PET-OMat-S (machine-learned potential) gives MoNbN2 (space group P-6m2, hexagonal) ([0001] axis strained uniaxially by +1.6%) an average volume per atom of 11 Å³ per atom. PET-OMat-S+D3(BJ) (machine-learned potential) gives BiTaC2 (space group R3m, rhombohedral) an average volume per atom of 18 Å³ per atom. r2SCAN meta-GGA gives Al4HfZrC5 (space group R3m) (+3% biaxial strain in the (0001) plane) an average volume per atom of 12 Å³ per atom. DFT-LDA gives LiAs (space group P4/mmm) an average volume per atom of 15 Å³ per atom. In the lab, LiAs (P21/c) shows a volume of 18.01 Å³/atom (diffraction). r2SCAN meta-GGA predicts that TlPbI3 (thallium lead iodide) (space group Cmcm, orthorhombic) has an average volume per atom of 42 Å³ per atom. When it is measured, the volume is 40.81 Å³/atom (diffraction). PET-OMat-S (machine-learned potential) predicts that ordered Zr0.5Ti0.5Ge (space group Amm2, orthorhombic) has an average volume per atom of 18 Å³ per atom. Stillinger-Weber (force field) predicts that Cd2Zn6S5Se3 (space group P3m1) (+1.5% biaxial strain in the (11-20) plane) has an average volume per atom of 22 Å³ per atom. PET-OMat-S (machine-learned potential) gives Zr2TaCo2Si3 (space group Cmc21) an average volume per atom of 15 Å³ per atom. PET-OMat-S (machine-learned potential) gives K3GaSe3 (space group P21/c) an average volume per atom of 33 Å³ per atom. SevenNet-l3i5 (machine-learned potential) predicts that ordered Hf0.75Ti0.25N (space group Pm-3m, cubic) ([111] axis strained uniaxially by +1%) has an average volume per atom of 11 Å³ per atom. SCC-DFTB (tight binding) predicts that Si (space group Ia-3) (at 3 GPa) has an average volume per atom of 18 Å³ per atom. As measured, Si (Ia-3) at ambient pressure has a volume of 18.26 Å³/atom (diffraction). MACE-MPA-0 (machine-learned potential) predicts that LaTiO3 (space group P3m1) has an average volume per atom of 14 Å³ per atom. As measured, LaTiO3 (Pm-3m) has a volume of 12.05 Å³/atom (diffraction).